Simulation summary

r²SCAN+rVV10 predicts that a neutral missing selenium atom in 2H-WSe₂ (periodic cell with 24 atoms) has a mean outward shift of the defect site's first shell of neighbours of -0.077 Å and a largest shift of a host atom of 0.093 Å.

MS2 predicts that palladium-site platinum in delta-Pd₂Al₃ (P3̄m1) (on 1 of 12 sublattice sites) has a density of states within about 0.4 eV of the Fermi level of 0.243 states/eV per atom.

AM05 predicts that the (100) surface of CrNbO4 (I-4m2) (5.8 Å film) has a net magnetic moment of 0.46 μB per atom.

PBEsol predicts that the (0001) face of Cu₂Al₃ intermetallic (P3̄m1) (20.0 Å thick film) has a work function of 4.31 eV.

HSEsol predicts that the (100) face of palladium platinum sulfide (PdPtS₂) (P2/m) (21.4 Å thick film) (remark: doubtful: the step to a band edge, which was taken from another method's bands, may not hold here) has a calculated smallest direct gap of 1.116 eV.

SevenNet-0 (machine-learned potential) predicts that the (001) face of cobalt nickel silicide (CoNiSi₄) (C2/m) (19.2 Å thick film) has a surface energy of 1.20 J/m².

PBE predicts that a Pt₂GeSi(010) slab (P2₁/m) (7.4 Å thick film) has a mean distance to the nearest neighbour of 2.421 Å, a distance between the film's outermost nuclei of 5.948 Å and a shortest distance between two atoms of 2.374 Å.

PBE0@PBE gives a sheet of 4H-PbI2 (P63mc) (1 layer) a calculated band gap of 3.97 eV. Experiment gives PbI2 (P63mc) an optical gap of 2.58 eV (nanostructure, 3 layers, 3 nm, 4 K, exciton photoluminescence peak wavelength).

PBE predicts that the (100) face of hafnium tungsten oxide (HfWO₄) (Pmn2₁) (7.6 Å thick film) has a surface energy of 1.29 J/m².

PBEsol predicts that tetragonal PbTiO₃ (P4mm) has a lattice constant a of 3.875 Å, a lattice constant c of 4.190 Å, a density of 7.997 g/cm³, a mean distance to the nearest neighbour of 1.999 Å and a mean distance from Pb to its 8 nearest neighbours of 2.645 Å. In experiments on PbTiO3 (P4mm), a = 3.896, c = 4.136 Å (tetragonal perovskite type) and the density is 7.82 g/cm³ (macedonite, tetragonal perovskite).

LDA predicts that a neutral molybdenum-on-niobium antisite in NbMo₂S₃Se₃ (P3m1) (36-site supercell, all Δμ = 0 relative to the elemental phases) (remark: doubtful: it includes the strain energy of another functional's geometry) has a formation energy of 0.48 eV.

PBE predicts that lanthanum yttrium nitride (La₃YN₄) (Pm3̄m) has a formation energy of -1.37 eV per atom.

r2SCAN predicts that the (010) face of indium iodide (InI) (Cmcm) (18.6 Å thick film) has a mean distance to the nearest neighbour of 3.212 Å, a distance between the film's outermost nuclei of 16.57 Å and a shortest distance between two atoms of 3.191 Å.

WC predicts that a neutral silicon-on-germanium antisite (site 4 of 4) in Ge₄Si (P1̄) (supercell of 30 atoms, under germanium-rich conditions) (remark: doubtful: it includes the strain energy of another functional's geometry) has a formation energy of -0.01 eV.

Stillinger-Weber (force field) predicts that HgZn2SeTe2 (P3m1) has a volume of 27.9 Å³ per atom.

PBE+D3(BJ) predicts that a 2D sheet of hafnium selenide (HfSe₂) (P6₃/mmc) (3 ML) has an electron affinity of 5.61 eV.

PW91 gives the (100) surface of SnSi3 (Fmm2) (8.1 Å film, hydrogen-capped) an electron affinity of 3.61 eV.

PBEsol predicts that the (100) face of CaAg intermetallic (Cmcm) (4.1 Å thick film) (remark: doubtful: it includes the strain energy of another functional's geometry) has a surface energy of 0.73 J/m².

SevenNet-l3i5 (machine-learned potential) predicts that barium bismuth lead oxide (Ba₂BiPbO₆) (C2/m) has a transverse speed of sound in a polycrystal of 2.335 km/s and an elastic Debye temperature of 303.5 K.

r2SCAN predicts that double perovskite Ba₂CaMoO₆ (remark: doubtful) has a hole mass (harmonic mean over directions) of 1.869 m_e.

r2SCAN gives ruthenium-site gallium in calcium lanthanum ruthenium oxide (CaLa₂RuO₆) (R3̄) (on 1 of 4 sublattice sites) a net spin moment of the cell of 7 μB and a largest spin moment on one atom of 1.723 μB.

BLYP predicts that a B1 MgS(001) slab (10.4 Å thick film) has an ionization potential of 5.16 eV.

MACE-MPA-0 (machine-learned potential) predicts that a neutral gallium-on-aluminum antisite in GaAlPSb (R3m) (28-site supercell, all Δμ = 0 relative to the elemental phases) has a formation energy of 0.28 eV.

WC gives the (101) face of rhenium boride (Re₂B) (I4/mcm) (8.7 Å thick film) a work function of 4.53 eV.

PBEsol predicts that a β-AlGaO₃(100) slab (C2/m) (17.7 Å thick film) (remark: doubtful: it includes the strain energy of another functional's geometry) has a surface energy of 0.80 J/m².

PBE gives a 2D sheet of CdI2-type PtSe₂ (1-layer) an ionization potential of 5.65 eV.

PBEsol gives a neutral N vacancy in willemite-II Si3N4 (I-43d) (28-atom cell) a net spin moment of the cell of 0.999 μB and a largest spin moment on one atom of 0.092 μB.

PBEsol gives a neutral missing scandium atom (site 2 of 2) in scandium aluminum nitride (Sc₃Al₂N₅) (R3̄m) (periodic cell with 40 atoms) (remark: doubtful: the moment doesn't fit the electron count, so bands are partly filled on this k-mesh) a net spin moment of the cell of 1.426 μB and a largest spin moment on one atom of 0.139 μB.

PBEsol predicts that the (010) face of cobalt vanadium selenide (CoV₂Se₄) (C2/m) (6.7 Å thick film) has a density of states within about 0.2 eV of the Fermi level of 0.715 states/eV per atom.

PBEsol predicts that CsVBr3 (P63/mmc) (remark: not the ground state) has a largest spin moment on one atom of 2.472 μB. In experiments on it, the ordered moment is 1.87 μB (for V, neutron diffraction).

PET-OMat-S+D3(BJ) (machine-learned potential) predicts that CuPt-ordered Ga₂PAs has a volume of 21.5 Å³ per atom.

PBE+D3(BJ) gives beryllium-site copper in beryllium zinc oxide (BeZnO₂) (P3m1) (on 1 of 9 sublattice sites) a net spin moment of the cell of 1 μB and a largest spin moment on one atom of 0.532 μB.